## kesterite Ag2ZnSnS4
r²SCAN+rVV10 results
shear modulus: 15 GPa
Young's modulus: 42 GPa

## La2Rh4SnSb3 (#115)
r²SCAN+rVV10 results
shear modulus: 42 GPa
Young's modulus: 115 GPa

## Pd4CuAl (#12)
r2SCAN meta-GGA results
shear modulus: 60 GPa
Young's modulus: 161 GPa

## V6GaSi (#200)
r2SCAN meta-GGA results
shear modulus: 77 GPa
Young's modulus: 203 GPa

## ZrTiAs (#139)
r²SCAN+rVV10 results
shear modulus: 80 GPa
Young's modulus: 203 GPa

## SrLaMgTaO6 (Pc)
r2SCAN meta-GGA results
shear modulus: 83 GPa
Young's modulus: 210 GPa

## ordered inverse spinel Li2FeCl4
r²SCAN+U+rVV10 results
shear modulus: 14 GPa
Young's modulus: 38 GPa

## cotunnite HfO2 (Pnma)
r2SCAN meta-GGA results
shear modulus: 104 GPa
Young's modulus: 275 GPa
expt.: HfO2 (P21/c): shear modulus = 109.2 GPa (powder, sonic resonance at room temperature); HfO2 (monoclinic, P21/c): Young's modulus = 240 GPa (298 K)

## EuBN (#63)
r2SCAN meta-GGA results
shear modulus: 77 GPa
Young's modulus: 186 GPa

## Ta5Ge3 (#140)
r2SCAN meta-GGA results
shear modulus: 108 GPa
Young's modulus: 277 GPa

## W24Mo7Ge (#225)
r2SCAN meta-GGA results
shear modulus: 147 GPa
Young's modulus: 381 GPa

## NdCoB5O10 (P21/c)
r²SCAN+U results
shear modulus: 79 GPa
Young's modulus: 204 GPa

## Sr2CdIrO6 (#14)
r2SCAN meta-GGA results
shear modulus: 49 GPa
Young's modulus: 130 GPa

## ordered Mg0.5Cd0.5Te0.25Se0.75 (#5)
r²SCAN+rVV10 results
shear modulus: 15 GPa
Young's modulus: 41 GPa

## InSb2Se (#123)
r²SCAN+rVV10 results
shear modulus: 25 GPa
Young's modulus: 67 GPa

## Zr3Al2N (#213)
r2SCAN meta-GGA results
shear modulus: 92 GPa
Young's modulus: 229 GPa